HSE run on ZnIn3AsSe4 (P1), neutral Ar interstitial defect (Ar_{i}), 36-atom cell finished: computed widest gap in the density of states around E_F = 1.584 eV, computed energy separation between the highest filled and lowest empty states = 1.584 eV
rev-vdW-DF2 run on AgAt (F-43m), neutral Ag vacancy (V_{Ag}), 32-atom cell, At-rich (remark: doubtful: it includes the strain energy of another functional's geometry) finished: ΔE_f = -0.37 eV
PET-OMat-S (machine-learned potential) run on indium aluminum nitride In2AlN3 (P-3m1), (11-20)-oriented surface, 7.9 Å film finished: E_surf = 1.48 J/m^2
HLE16 run on ordered ZnS0.2Se0.8 (I-4), Te incorporated on the Se sublattice (Te_{Se}), 1 in 16 finished: computed widest gap in the density of states around E_F = 2.687 eV, computed energy separation between the highest filled and lowest empty states = 2.687 eV [expt.: ZnS0.2Se0.8 (P63mc): band gap 2.84 eV (nanostructure, UV-vis absorption edge)]
GGA-PBEsol run on strontium gold indium germanide Sr3AuIn3Ge2 (P-62m) (remark: without LO-TO splitting) finished: highest phonon wavenumber at q = 0 (without LO–TO splitting) = 154 cm^-1
HSE run on Pd-Cu compound Pd7Cu5, (100) film, about 7 Å thick ({10-10} on the underlying hexagonal axes) finished: work function Φ = 4.81 eV
DFT-LDA run on Ti-Co-Ni-Cu compound TiCoNiCu (P4mm) finished: magnetic moment per atom = 0.00 μB per atom
r²SCAN run on Ni-Cu-Al compound NiCu4Al2 (R3m), Pd incorporated on the Cu sublattice (Pd_{Cu}) (site 1 of 4), 6.25% Pd finished: density of states N(E) averaged over approximately E_F ± 0.4 eV = 0.407 states/eV per atom
GGA-PBEsol run on Ti-Ta-Mn-Ir compound TiTaMnIr (F-43m), (110)-oriented surface, 4.3 Å film finished: density of states N(E) averaged over approximately E_F ± 0.2 eV = 0.967 states/eV per atom
HSE run on RaAs2O6 (P-31m), (10-11) surface, 10.4 Å film finished: ionization potential (IP) = 7.70 eV
rev-vdW-DF2 run on lithium actinium phosphide Li3AcP2 (P-3m1) finished: computed energy band gap = 0.70 eV
MACE-MPA-0 (machine-learned potential) run on CoSb2O6 (P-31m) (remark: not the ground state) finished: bulk modulus = 123 GPa
HSE run on Sc2ZrAlC (P4/mmm), B substituting for C, 1 in 6 finished: density of states N(E) averaged over approximately E_F ± 0.4 eV = 0.307 states/eV per atom
r²SCAN run on lithium beryllium arsenide LiBeAs (P63mc), (11-20)-oriented surface, 9.6 Å film finished: E_vac − E_CBM = 3.10 eV
PET-MAD-S 1.6 (machine-learned potential) run on La-Pd-Pt-Ga compound La3Pd2Pt2Ga4 (Immm) finished: Hill shear modulus = 15.65 GPa, Young's modulus E in the Hill approximation = 44.19 GPa, maximum phonon frequency at Γ (simulation cell) = 203.1 cm^-1, energy of mixing ΔE_mix (reference states: La3Pd4Ga4 and La3Pt4Ga4, both in space group Immm) = -27.52 meV/atom, Poisson's ratio (Hill) = 0.411, polycrystalline longitudinal elastic wave velocity v_l = 3.376 km s⁻¹
AM05 run on Ba-Ca-Pt-Al compound BaCaPtAl (R3m), Sr incorporated on the Ba sublattice (Sr_{Ba}), 1 in 7 (remark: doubtful: it includes the strain energy of another functional's geometry) finished: substitution energy = -0.16 eV
GGA-PBEsol run on Mg-Ag compound Mg4Ag3 (R-3), neutral Mg vacancy (V_{Mg}) (next to 7 Ag and 7 Mg), 28-atom cell, Ag-rich (remark: doubtful) finished: ΔE_f = -0.12 eV
GGA-PBEsol run on potassium phosphide K3P (P63/mmc) finished: ρ_calc = 1.795 g/cc, mean nearest-neighbour (NN) spacing = 3.269 Å, lattice parameter a = 5.636 Å, c lattice constant = 9.970 Å, mean separation ⟨d⟩ between potassium and its 9 closest neighbors = 3.565 Å [expt.: a = 5.69, c = 10.05 Å (Na3As type)]
SCAN+rVV10 run on lanthanum phosphide La3P2 (R-3m), (11-20)-oriented surface, 8.3 Å film finished: computed energy band gap = 0.00 eV
optB88-vdW run on Si3CSn2 (Cm), (010) surface, 7.7 Å film finished: density of states N(E) averaged over approximately E_F ± 0.2 eV = 0.462 states/eV per atom
TM run on (100) Mg2ZnS2Se surface (Cmc21), 6.0 Å film finished: computed energy band gap = 2.96 eV
r²SCAN run on Zr-Ti-V-Ir compound ZrTi3V6Ir2 (R3m) finished: bulk modulus = 195 GPa
HSE run on barium calcium sulfide Ba2CaS3 (Immm), (100)-oriented surface, 8.6 Å film finished: computed minimum vertical band gap = 3.120 eV
B3PW91 run on MoO3-II (P21/m), Zn substituting for Mo, 25% Zn finished: computed energy separation between the highest filled and lowest empty states = 1.779 eV, total spin moment per cell = 4 Bohr magnetons, maximum atom-resolved spin moment = 1.445 Bohr magnetons
r²SCAN run on lithium scandium manganese sulfide Li2ScMnS4 (P2/m), Ti incorporated on the Sc sublattice (Ti_{Sc}), 1 in 4 finished: lattice parameter a = 6.193 Å, lattice constant b = 3.632 Å, c lattice constant = 6.367 Å, mean distance between the dopant and its 6 nearest neighbours = 2.448 Å, ΔV_atom/V_atom = -0.605 %
r2SCAN+D3(BJ) run on Hf3SSe2Te3 (R3), sheet, 1 layer finished: computed energy band gap = 0.23 eV
GGA-PBEsol run on CdHgSTe (I212121), Bi incorporated on the Hg sublattice (Bi_{Hg}), 1 in 8 finished: substitution energy = 0.83 eV
r²SCAN run on Mg-Mn-Bi compound Mg14MnBi (P-6m2), Cd incorporated on the Mg sublattice (Cd_{Mg}) (next to 2 Bi and 10 Mg), 1 in 42 finished: lattice parameter a = 6.365 Å, c lattice constant = 10.18 Å, mean distance between the dopant and its 12 nearest neighbours = 3.176 Å, ΔV_atom/V_atom = -0.110 %
GGA-PBEsol run on W-Cr compound W2Cr (I4/mmm), (001)-oriented surface, 13.7 Å film finished: density of states N(E) averaged over approximately E_F ± 0.2 eV = 0.893 states/eV per atom
MS-B86bl run on lanthanum cerium copper oxide La3CeCu2O8 (Amm2) (remark: doubtful) finished: density of states N(E) averaged over approximately E_F ± 0.4 eV = 0.453 states/eV per atom
r²SCAN run on tetragonal Cu2CdGeSe4, Te incorporated on the Se sublattice (Te_{Se}), 1 in 16 finished: lattice parameter a = 5.803 Å, c lattice constant = 11.13 Å, mean distance between the dopant and its 4 nearest neighbours = 2.615 Å, ΔV_atom/V_atom = 1.435 %
MS1 run on ordered Ga0.75Al0.25P (I212121), neutral antisite Ga on the Al sublattice (Ga_{Al}), 32-atom cell finished: computed widest gap in the density of states around E_F = 2.044 eV, computed energy separation between the highest filled and lowest empty states = 2.044 eV